At the CHGNet 0.3.0 (machine-learned potential) level, L21 MnNi2Ge (remark: without LO-TO splitting) shows a maximum zone-center phonon frequency (no LO-TO splitting) of 96 cm⁻¹. At the PBEsol level, SnZrPb2O6 (Fm-3m, No. 225) (remark: without LO-TO splitting) shows a maximum zone-center phonon frequency (no LO-TO splitting) of 814 cm⁻¹. According to MACE-MPA-0 (machine-learned potential), NbNaSe2 (P63/mmc, No. 194) (+2.4% (0001) biaxial strain, out-of-plane dimension fixed) (remark: without LO-TO splitting) has a maximum zone-center phonon frequency (no LO-TO splitting) of 260 cm⁻¹. At the MACE-MPA-0 (machine-learned potential) level, Ti2AgScO6 (I-42m, No. 121) (remark: without LO-TO splitting) shows a maximum zone-center phonon frequency (no LO-TO splitting) of 785 cm⁻¹. At the rev-vdW-DF2 level, Ge2Au2Te5 (P-3m1) (remark: without LO-TO splitting) shows a maximum zone-center phonon frequency (no LO-TO splitting) of 146 cm⁻¹. Measurements on GaAs (P63mc) find a highest zone-centre phonon of 267 cm⁻¹ (nanostructure, Raman scattering at room temperature). According to bond-order (force field), 2H-gallium arsenide (ε = -2.25% along [11-20], all other strain components zero) (remark: without LO-TO splitting) has a maximum zone-center phonon frequency (no LO-TO splitting) of 318 cm⁻¹. At the EAM (force field) level, Al2CuAg (P-6m2, No. 187) (biaxially strained by -1% in the (0001) plane) (remark: doubtful: it relaxed to a cell whose proportions differ from the given one's by over 8%; without LO-TO splitting) shows a maximum zone-center phonon frequency (no LO-TO splitting) of 272 cm⁻¹. According to PBE, 2H-aluminum phosphide (+1% uniaxial strain parallel to [1-100]) (remark: without LO-TO splitting) has a maximum zone-center phonon frequency (no LO-TO splitting) of 423 cm⁻¹. According to MACE-MPA-0 (machine-learned potential), Al3GaSc2N6 (Cm, No. 8) (remark: without LO-TO splitting) has a maximum zone-center phonon frequency (no LO-TO splitting) of 660 cm⁻¹. At the PET-MAD-S 1.6 (machine-learned potential) level, rock-salt hafnium nitride (remark: without LO-TO splitting) shows a maximum zone-center phonon frequency (no LO-TO splitting) of 493 cm⁻¹. At the PET-OMat-S (machine-learned potential) level, Bi3AlSc2 (P-6m2, No. 187) (remark: doubtful: it relaxed to a cell whose proportions differ from the given one's by over 8%; without LO-TO splitting) shows a maximum zone-center phonon frequency (no LO-TO splitting) of 217 cm⁻¹. According to MACE-MPA-0 (machine-learned potential), Al6Mo2Nb (C222, No. 21) (remark: without LO-TO splitting) has a maximum zone-center phonon frequency (no LO-TO splitting) of 307 cm⁻¹. According to PBE+D4, In2TeSe (R3m, No. 160) (remark: without LO-TO splitting) has a maximum zone-center phonon frequency (no LO-TO splitting) of 207 cm⁻¹. In the lab, unstrained GaSe (γ, R3m) shows a highest zone-centre phonon of 307.4 cm⁻¹ (single crystal, 298 K, A1 mode, Raman scattering). According to r2SCAN+D3(BJ), gamma-gallium selenide (+2.4% (0001) biaxial strain, out-of-plane dimension fixed) (remark: without LO-TO splitting) has a maximum zone-center phonon frequency (no LO-TO splitting) of 300 cm⁻¹. At the PET-MAD-S 1.6 (machine-learned potential) level, InGaAlSb3 (Imm2) (remark: without LO-TO splitting) shows a maximum zone-center phonon frequency (no LO-TO splitting) of 317 cm⁻¹. At the PBEsol level, Nb3TaP4 (C2, No. 5) (biaxially strained by +3% in the (001) plane) (remark: without LO-TO splitting) shows a maximum zone-center phonon frequency (no LO-TO splitting) of 395 cm⁻¹. At the MACE-MPA-0 (machine-learned potential) level, InCuAsCl (R3m, No. 160) (remark: without LO-TO splitting) shows a maximum zone-center phonon frequency (no LO-TO splitting) of 223 cm⁻¹. At the PET-MAD-S 1.6 (machine-learned potential) level, LiInC12 (P6/mmm) (remark: without LO-TO splitting) shows a maximum zone-center phonon frequency (no LO-TO splitting) of 1262 cm⁻¹. According to MACE-MPA-0 (machine-learned potential), SnGePb6 (Amm2) (remark: doubtful: it relaxed to a cell whose proportions differ from the given one's by over 8%; without LO-TO splitting) has a maximum zone-center phonon frequency (no LO-TO splitting) of 155 cm⁻¹. At the MACE-MPA-0 (machine-learned potential) level, PbHfSr2O6 (Pmm2, No. 25) (remark: without LO-TO splitting) shows a maximum zone-center phonon frequency (no LO-TO splitting) of 695 cm⁻¹. At the r2SCAN level, AgZn (Pm-3m) (on the lattice of MnZn) (remark: without LO-TO splitting) shows a maximum zone-center phonon frequency (no LO-TO splitting) of 188 cm⁻¹. In the lab, AlN (F-43m) shows a highest zone-centre phonon of 646 cm⁻¹ (film, infrared spectroscopic ellipsometry). According to PBEsol, wurtzite AlN (P63mc) (+2.25% shear strain between [1-100] and [0001]) (remark: without LO-TO splitting) has a maximum zone-center phonon frequency (no LO-TO splitting) of 715 cm⁻¹. According to PET-OMat-S (machine-learned potential), MoZrN2 (P3m1, No. 156) (remark: without LO-TO splitting) has a maximum zone-center phonon frequency (no LO-TO splitting) of 523 cm⁻¹. At the PET-OMat-S (machine-learned potential) level, BaBiO2Cl (Cmcm) (-1% biaxial strain in the (001) plane) (remark: without LO-TO splitting) shows a maximum zone-center phonon frequency (no LO-TO splitting) of 545 cm⁻¹.